Simulation summary

When HgSnS2 [P4/mmm] is calculated with DFT (LDA), the computed E$_{g}$ is 0.00 eV.
When LuScO$_{3}$ [#11] is calculated with DFT-PBEsol, the static ε$_{r}$ is 19.3.
When barium indium tantalate [#123] is calculated with DFT-PBEsol, the formation energy from the elements is -2.71 eV atom⁻¹.
When SnCsCl$_{2}$Br perovskite [#123] (+3% biaxial strain in the (001) plane) is calculated with PBEsol+D3(BJ), the computed minimum direct band gap is 0.818 eV. In experiments on unstrained SnCsCl2Br (alloy, Pm-3m), the band gap is 2.42 eV (diffuse reflectance).
We ran DFT-PBEsol on PtIr$_{2}$TiSi$_{4}$ [#6] (-2% uniaxial strain along [010]) and found that its D(E) averaged from about 0.2 eV below to about 0.2 eV above E$_{F}$ is 0.482 states/eV per atom, its strain energy E$_{s}$ is 1.511 meV/atom and its longitudinal stress in uniaxial tension (+) or compression (−) is -1.621 GPa.
We ran DFT (r2SCAN) on ZnCd$_{4}$MgS$_{6}$ [#156] (+2.4% biaxial strain in the (10-10) plane) and found that its direction-averaged hole mass m$_{h}$ (harmonic mean) is 0.539 m_e, its strain energy E$_{s}$ is 7.248 meV/atom and its average in-plane stress (tensile positive) is 2.139 GPa.
When cubic TiSnO$_{3}$ is calculated with DFT (r2SCAN), the mass density is 5.936 g/cm^3, the mean distance to the closest neighbouring atom is 2.120 Å, the cell length a is 3.915 Å and the average Sn-site bond length (12 nearest neighbors) is 2.769 Å.
When ordered In$_{0.5}$Al$_{0.5}$As$_{0.5}$P$_{0.5}$ [#160] is calculated with DFT-PBEsol, the lowest zone-centre optic mode frequency (negative when imaginary) is 66.05 cm^-1.
When PtVS$_{2}$Se$_{2}$ [#156] (on the lattice of SnPtS2Se2) is calculated with DFT (r2SCAN), the D(E) averaged from about 0.4 eV below to about 0.4 eV above E$_{F}$ is 0.486 states/eV per atom, the spin polarisation near the Fermi level is 70.89 % and the highest spin moment of any atom is 1.592 μ_B.
We ran DFT-PBEsol on SnCu$_{2}$Ag [#25] and found that its cell length a is 4.416 Å, its b-axis lattice constant is 5.593 Å, its cell length c is 4.989 Å, its mass density is 9.532 g/cm^3, its mean distance to the closest neighbouring atom is 2.718 Å and its minimum distance from Ag to its nearest neighbors is 2.695 Å.
When NbVO$_{4}$ [#65] (+2% biaxial strain in the (010) plane) is calculated with DFT-PBEsol, the net magnetization is 0.31 μB/atom.
We ran GLLB-SC on HfZrTi2O8 [C222] (remark: doubtful) and found that its conduction-band effective mass is 1.07 m_e.
We ran DFT-PBEsol on CoFeMn [#107] (-1% uniaxial strain along [110]) (remark: doubtful) and found that its net magnetization is 0.31 μB/atom.
We ran DFT-PBEsol on V$_{3}$ScAs$_{5}$ [#189] (at 2 GPa) and found that its volume change is -2.742 %.
When CsCl-type caesium auride [#221] (+2.4% uniaxial strain along [001]) is calculated with PBE+D4, the strain energy E$_{s}$ is 1.244 meV/atom and the longitudinal stress in uniaxial tension (+) or compression (−) is 0.414 GPa.
When calcite-type InBO3 [R-3c] (-4.5% biaxial strain in the (10-10) plane, other dimensions held) is calculated with DFT (r2SCAN), the direction-averaged hole mass m$_{h}$ (harmonic mean) is 1.339 m_e and the average in-plane stress (tensile positive) is -21.65 GPa.
When diindium pentatelluride [#87] is calculated with DFT-PBEsol, the conduction-band effective mass is 0.30 m_e.
When Bi$_{2}$Au$_{3}$ [#164] is calculated with DFT-PBE, the volume per atom is 25.2 A^3/atom.
When NiAlCo$_{2}$ [#47] is calculated with EAM (force field), the volume per atom is 12.3 A^3/atom.
We ran DFT (LDA) on ordered InP$_{0.25}$As$_{0.25}$Sb$_{0.5}$ [#82] (-0.75% biaxial strain in the (001) plane) and found that its relative change in the (001) interplanar spacing is 0.880 %.
When tantalum(V) oxide [#25] (-3% biaxial strain in the (001) plane) is calculated with DFT (r2SCAN) (remark: doubtful), the strain energy E$_{s}$ is 28.29 meV/atom.
We ran rev-vdW-DF2 on ordered ZrS$_{0.25}$Se$_{0.25}$Te$_{1.5}$ [#6] and found that its average Zr-site bond length (6 nearest neighbors) is 2.851 Å.
We ran PET-OMAD-S (machine-learned potential) on MoHfN$_{2}$ [#187] and found that its VRH shear modulus G is 71.56 GPa, its Young's modulus E in the Hill approximation is 195.3 GPa, its C$_{11}$ is 338.1 GPa, its C$_{12}$ is 240.0 GPa, its C$_{13}$ is 119.0 GPa and its C$_{33}$ is 533.8 GPa.
We ran TPSS on GaPtMn [#194] (-0.8% biaxial strain in the (0001) plane) and found that its net magnetization is 1.11 μB/atom. Experimentally, unstrained GaPtMn (Ni2In type, P63/mmc) has a saturation moment per atom of 1.05 μB (powder, magnetometry).
When Sn$_{5}$Ge [#8] is calculated with DFT-PBEsol, the volume per atom is 32.8 A^3/atom.
When MoHf$_{3}$Si$_{4}$ [#6] is calculated with DFT-PBE, the computed E$_{g}$ is 0.00 eV.
We ran DFT-PBE on GeBiSbTe4 [C2/m] (+2% biaxial strain in the (001) plane) and found that its volume per atom is 32.1 A^3/atom.
When 2H-tungsten(IV) selenide (+1% biaxial strain in the (0001) plane) is calculated with PET-MAD-S 1.6+D3(BJ) (machine-learned potential), the volume per atom is 21.2 A^3/atom. In the lab, unstrained WSe2 (P63/mmc) shows a volume of 20.26 Å³/atom (diffraction).
We ran SevenNet-l3i5 (machine-learned potential) on Cu3ZnO4 [Pm-3m] (remark: without LO-TO splitting) and found that its highest phonon wavenumber at q = 0 (without LO–TO splitting) is 459 cm^-1.
When wurtzite zinc telluride (+0.8% biaxial strain in the (0001) plane) is calculated with PET-OMat-S (machine-learned potential), the volume per atom is 29.9 A^3/atom. When unstrained ZnTe (P63mc) is measured, the volume is 27.59 Å³/atom (diffraction).
We ran AM05 on CuZn7C2 [P4/mmm] (remark: doubtful) and found that its N(E$_{F}$) is 0.326 states/eV per atom.
When RuNiAl2 [Fm-3m] is calculated with DFT (r2SCAN), the D(E) averaged from about 0.2 eV below to about 0.2 eV above E$_{F}$ is 0.376 states/eV per atom and the average v$_{F}$ is 4.514 10⁵ m/s.